Computed values

Calculations on Mg6 O8 Ti1 [Fm-3m, No. 225] (+1.5% uniaxial strain along [001]) with HSE06 yield a calculated minimum direct band gap of 5.578 eV, a strain-induced change in total energy of 1.370 meV atom⁻¹ and a σ (uniaxial, tension positive) of 2.884 GPa.

Calculations on Cu1 La1 O1 S1 [P4/nmm, No. 129] (at 5 GPa) with DD-RSH-CAM yield a calculated minimum direct band gap of 3.459 eV. In experiments on Cu1 La1 O1 S1 (P4/nmm) at ambient pressure, the band gap is 3.1 eV.

With DD-r2SCANH, we obtain for YGaCO [R-3m] (-3% uniaxial strain along [1-100]) a calculated minimum direct band gap of 2.650 eV.

Calculations on CaAl2B2O7 [R32] with LDA yield a calculated minimum direct band gap of 4.662 eV.

With BLYP, we obtain for MgO [Fm-3m] a calculated minimum direct band gap of 4.632 eV. In the lab, it shows a band gap of 7.7 eV (approximate).

Calculations on Ca1 S2 Sr1 [P4/mmm, No. 123] (+3% biaxial strain in the (001) plane, other dimensions held) with EV93 yield a calculated minimum direct band gap of 3.029 eV.

Calculations on Cl6 Mo1 [P-31m, No. 162] with PBE0 yield a calculated minimum direct band gap of 2.797 eV.

Calculations on AuZn2AlTe4 [I-42m] (on the lattice of AgZn2AlTe4) with HISS yield a calculated minimum direct band gap of 1.997 eV.